Computed values

compound & symmetry & system & method & remark & result & observed \\
\hline
Al2PAs & R3m, No. 160 & (11-20) in-plane biaxial strain of -1.2% & DFT (r2SCAN) & - & total energy per atom referenced to zero strain 3.477 meV per atom; average in-plane stress (tensile positive) -2.136 GPa & - \\
1T-HfSe2 & P-3m1 & - & DFT-LDA & doubtful: the gap is so narrow that the bands may be crossed or inverted & theoretical E_g (direct) 1.188 eV & smallest direct gap 2.02 eV (1T, reflectivity) \\
MnPd & R-3m & - & DFT (PBE) & not the ground state & DOS within ~0.2 eV of E_F 0.728 states/eV per atom; ⟨v_F⟩ 4.827 10⁵ m/s; degree of spin polarisation around E_F -55.15 %; largest atomic spin magnetic moment 3.773 μB & MnPd (P4/mmm): ordered moment 4.4 μB (for Mn, neutron diffraction) \\
intermetallic In5Bi3 & R3m, No. 160 & in the Bi3Sb5 lattice & DFT (PBE) & - & ⟨d_NN⟩ 3.262 Å; mean bond length between the In site and its 3 nearest neighbours 3.290 Å & - \\
GeSi2 & P3m1, No. 156 & - & DFT (PBE) & - & theoretical E_g (direct) 1.129 eV & - \\
K4ZnPAs & R3m & - & MACE-MPA-0 (machine-learned potential) & - & atomic volume 36 Å³/atom & - \\
ReMoO5 & Cc & +1% biaxial strain in the (100) plane & DFT (PBE) & - & atomic volume 12 Å³/atom & - \\
lithium manganese vanadium oxide (Li2MnV3O8) & P63mc, No. 186 & strained +1.5% in shear between [1-100] and [0001] & MACE-MPA-0 (machine-learned potential) & - & total energy per atom referenced to zero strain 0.186 meV per atom; shear stress τ 0.371 GPa & - \\
Sr3Ru2O7 (SRO327) & I4/mmm, No. 139 & (100) in-plane biaxial strain of -0.75% & DFT (PBE) & - & atomic volume 13 Å³/atom & unstrained Sr3Ru2O7 (I4/mmm): volume 12.96 Å³/atom (diffraction) \\
lanthanum cobalt aluminum oxide (La2CoAlO6) & P4/mmm, No. 123 & - & rev-vdW-DF2 & - & atomic volume 11 Å³/atom & - \\
GaAlAsSb & R3m & - & DFT (PBE) & - & theoretical E_g (direct) 0.273 eV & - \\
MoSSe & P-6m2, No. 187 & - & PBE+D3(BJ) & - & cell parameter a 3.209 Å; unit-cell parameter c 12.39 Å; density ρ 6.223 g/cc; ⟨d_NN⟩ 2.463 Å; minimum distance from S to its nearest neighbors 2.414 Å; maximum first-shell S–neighbour separation r_max 2.414 Å & - \\